tetragonal CoMn2Ge [No. 123], +3% isotropic strain within the (001) plane / BEEF-vdW / magnetic moment 1.64 Bohr magnetons per atom; vs measured: unstrained CoMn2Ge (F-43m): saturation moment per atom 0.7475 μB (polycrystal, 5 K, SQUID)
tetragonal CdPb4SeTe4 [No. 139] / SevenNet-l3i5 (machine-learned potential) (remark: without LO-TO splitting) / highest phonon wavenumber at q = 0 (without LO–TO splitting) 162 1/cm
monoclinic Zn6AuRuSr2 [No. 12] / r2SCAN / mean distance d_avg of the 6 nearest atoms from the Au site 2.479 angstrom
hexagonal Sc5Ge3 [No. 193], +3% isotropic strain within the (0001) plane / HSE06 / calculated energy band gap 0.00 eV